Simulation summary

When Fe0.25Co0.25Ni0.25Pd0.25 (alloy, Fm-3m) is measured, the saturation moment per atom is 1.478 μB (magnetization isotherm at 50 K). Within PBEsol, CoFeNiPd (P4mm) is found to have a net magnetic moment of 1.4 μB/atom.

Within PBEsol, the (11-20) surface of NiRhF6 (P312) (9.5 Å film) (remark: doubtful: the smearing may have much effect on the result) is found to have a net magnetic moment of 0.4 μB/atom.

Within HSE06, the Cl$_6$CsInMn(11-20) surface (P312) (6.5 Å film) is found to have a net magnetic moment of 0.6 μB/atom.

A 2D sheet of Se$_{10}$Sn$_3$V$_2$ (C2/m) (1 layer) was studied in r2SCAN, where its net magnetic moment equals 0.1 μB/atom.